DFT results

Measurements on unstrained AgBr (Fm-3m) find a band gap of 2.6 eV. When rock-salt AgBr [Fm-3m] (-1% biaxial strain in the (111) plane) is calculated with GFN1-xTB (tight binding), the calculated band-gap energy is 1.8 eV.
We ran mBJ on Mg2Zn3O5 [R3m] and found that its effective mass of electrons is 0.39 m_0.
We ran GGA-PBE on tetragonal TaVN2 [P4/mmm] (at 5 GPa) and found that its DOS within ~0.2 eV of EF is 0.743 states/eV per atom and its mean magnitude of the group velocity on the Fermi surface is 4.826 10⁵ m/s.
We ran MACE-MPA-0 (machine-learned potential) on tetragonal Ba3SnTi2O9 [P4/mmm] (remark: without LO-TO splitting) and found that its maximum zone-center phonon frequency (no LO-TO splitting) is 653 1/cm.
When monoclinic Th3B2C3 [P2/m] (+2% uniaxial strain along [001]) is calculated with LAK, the DOS within ~0.2 eV of EF is 0.288 states/eV per atom.
We ran DFT-LDA on SnSTe [P-6m2] and found that its mean atomic volume is 24 Å³/atom.
Experiment gives unstrained TiSe2 (P-3m1) a volume of 21.60 Å³/atom (diffraction). When 1T-TiSe2 [P-3m1] (+1.6% biaxial strain in the (0001) plane) is calculated with DFT-LDA, the mean atomic volume is 21 Å³/atom.
When monoclinic ScAl2BN4 [Pm] is calculated with GGA-PBE, the ⟨d⟩ from the Sc site to its 4 NNs is 2.051 Å.